Compound; Space group; Functional; Cell volume per atom [Å³ per atom]; experimental value
In5AlGa2Te8; C2; DFT-LDA; 28.3; -
Co1 Fe1 Pt2; P4mm; GGA-PBEsol; 13.1; -
Cd1 Cl3 K1; Pm3̄m; MACE-MPA-0 (machine-learned potential); 29.2; -
Cl2 Y1 Zr1; R3m; r²SCAN+D3(BJ); 25.0; -
SnSiO4; P21; GGA-PBE; 16.6; -
LaIrCd; P-62m; PET-OMat-S (machine-learned potential); 23.4; -
orthorhombic PdGe; -; GGA-PBEsol; 15.8; volume = 15.75 Å³/atom (diffraction)
CoRu3; Pm-3m; GGA-PBE; 13.0; -
Zn2Al3; Immm; GGA-PBEsol; 15.5; -
Ag2 K1 Sb1 Te4; I4̄2m; GGA-PBEsol; 34.9; -
C2 Ge1 Si2 Sn1; P3m1; PET-OMAD-S (machine-learned potential); 15.3; -
Cd1 O2 Zn1; R3m; MACE-MPA-0 (machine-learned potential); 14.6; -